With DFT-r2SCAN, we obtain for the (012) surface of SnGaBa2N in P2_1/m, monoclinic a surface energy of 0.5 J/m².
With DFT-PBEsol, we obtain for the (11-22) surface of Ta5N6 in P6_3/mcm, hexagonal a surface energy of 2.3 J/m².
With DFT-r2SCAN, we obtain for antiperovskite AlCe3N a modulus of rigidity of 47 GPa and a Young's modulus of elasticity of 113 GPa.
Calculations on Al2InP3 in Cc, monoclinic with DFT-r2SCAN yield a mass density of 3.28 g/cm^3, a signed distance to the hull of all other phases (positive above) of 3 meV per atom and an E_coh per atom of 3.91 eV/atom.
Experimentally, Cu2CdGeSe4 (I-42m) has a density of 5.45 g/cm³ (α, stannite type). Calculations on stannite Cu2CdGeSe4 in I-42m with DFT-r2SCAN yield a mass density of 5.65 g/cm^3, a signed distance to the hull of all other phases (positive above) of 3 meV per atom and an E_coh per atom of 3.27 eV/atom.
With r²SCAN+rVV10, we obtain for Sc3B4 in R-3m an average volume per atom of 12 Å^3/atom.
When Bi2O2(TeO3) (Aem2) is measured, the band gap is 3.21 eV. With DFT-HSE06, we obtain for Bi2O2(TeO3) in Aem2 a computed minimum vertical gap between the valence and conduction bands of 3.36 eV and a computed band gap with SOC of 3.25 eV.
Calculations on SnCdAg2Te2Se2 in Fmm2, orthorhombic with DFT-HSE06 yield a computed minimum vertical gap between the valence and conduction bands of 0.41 eV.
With DFT-r2SCAN, we obtain for the (01-12) surface of ordered Hg0.5Cd1.5Pb in R-3m, rhombohedral a surface energy of 0.3 J/m².
With DFT-HSE06, we obtain for Al3Ga28SbO48 in P1, triclinic a computed band gap of 2.0 eV.
With DFT-r2SCAN, we obtain for CuIr2La6 in P-31m, trigonal an average volume per atom of 34 Å^3/atom.
With r²SCAN+rVV10, we obtain for Cu2MgSiTe4 in I-42m a mass density of 5.23 g/cm^3, a signed distance to the hull of all other phases (positive above) of 25 meV per atom and an E_coh per atom of 3.43 eV/atom.
With r²SCAN+D4, we obtain for RhGeTe4 in C2/m a magnetic moment of 0.0 μB per atom.
With DFT-r2SCAN, we obtain for InEuCa in Pnma, orthorhombic a computed band gap of 0.0 eV.
Calculations on BeHgSe2 in I-42d, tetragonal with DD-RSH-CAM with spin-orbit coupling yield a computed band gap of 2.1 eV.
With DFT-HSE06, we obtain for beta-GaNaO2 a computed minimum vertical gap between the valence and conduction bands of 4.66 eV.
Calculations on the (10-13) surface of 4H-SnS2 with DFT-r2SCAN yield a surface energy of 0.3 J/m².
Calculations on ZnAg2GeTe3Se in Cm, monoclinic with HSE06 with spin-orbit coupling where it matters, at 300 K yield a density of states effective mass of holes calculated with the HSE06 hybrid functional of 0.31 mₑ.
With DFT-r2SCAN, we obtain for Al2Fe4Y3 in P-1, triclinic a surface energy of the most stable facet and termination of 1.02 J/m² and a work function of the most stable termination of the lowest-energy surface of 3.08 eV.
Calculations on Ga2S3 in P-3m1, trigonal with r²SCAN+rVV10 yield a modulus of rigidity of 23 GPa and a Young's modulus of elasticity of 58 GPa.
With the study of a defect (r²SCAN, against HSE06's band edges), we obtain for a N interstitial in orthorhombic WSnO4 a defect formation energy (DFE) with E_F at the center of the band gap, under defect-favoring growth conditions of 4.57 eV and a midgap interstitial formation energy E_form relative to the elemental phase of 3.54 eV.
Calculations on Mn2FeSi in F-43m with DFT-r2SCAN yield an E_form of the lowest-energy stoichiometric antisite pair of 0.01 eV.
With the study of adsorption in the RPA (on RPBE's orbitals and structures), we obtain for the (0001) surface of Ag3Pt2 in R-3m, rhombohedral (sites: 2) an energy of on-top CO relative to the most favourable alternative site in the random-phase approximation of -0.16 eV.
Measurements on YAsO4 (chernovite, I41/amd) find a density of 4.87 g/cm³. With r²SCAN+rVV10, we obtain for scheelite-type YAsO4 in I41/a a mass density of 5.46 g/cm^3 and an E_coh per atom of 5.82 eV/atom.
Calculations on the (110) surface of In2GeSe in I-42d with DFT-r2SCAN (remark: on (110), C next to In, H to Se) yield a r2SCAN dissociative adsorption energy of CH4 (adjacent fragments) of 1.50 eV.
With DFT-r2SCAN, we obtain for SnSc3B in Pm-3m, cubic a mass density of 4.37 g/cm^3, a signed distance to the hull of all other phases (positive above) of -11 meV per atom, an E_coh per atom of 4.99 eV/atom and a density of states at the Fermi level of 0.24 per eV per atom.
Calculations on a neutral O vacancy in PtGaO4 in I41md with DFT-r2SCAN yield a change in net spin moment caused by a single vacancy of -1.78 μ_B.
Calculations on a F interstitial in ordered Sn0.125Ge0.875Te in R3m, rhombohedral with a hydrogen-like model (on r²SCAN+rVV10's band mass) (remark: a hydrogen-like estimate) yield a defect acceptor level above the valence band edge of 0.00 eV and an energy separation between the deepest defect level and the nearest band edge of 0.00 eV.
With r²SCAN+rVV10, we obtain for Mg2K3F7 in I4/mmm, tetragonal a bulk elastic modulus of 65 GPa.
Calculations on monoclinic GeAs with r²SCAN+D4 yield an energy barrier for interlayer sliding of 2.62 meV Å⁻² and an interlayer sliding barrier (at the harder gap if there are two) of 2.62 meV Å⁻².
Calculations on Sr2ScWO6 in R-3 with r²SCAN+U yield a mass density of 6.42 g/cm^3 and a signed distance to the hull of all other phases (positive above) of -23 meV per atom.
Calculations on alpha-quartz-type GaAsO4 in P3_121, trigonal with DFT-HSE06 yield a HSE06 Fermi surface complexity factor for electrons of 1, a smallest principal electron effective mass (HSE06) of 0.41 mₑ, a HSE06 conduction-band effective mass in the heavy-mass direction of 0.45 mₑ, a HSE06 minimum direct CB1–CB2 splitting near the CBM of 1.36 eV, an assured Fermi surface complexity factor for electrons from HSE06 of 1 and an assured DOS mass m_d* for electrons from HSE06 of 0.43 mₑ.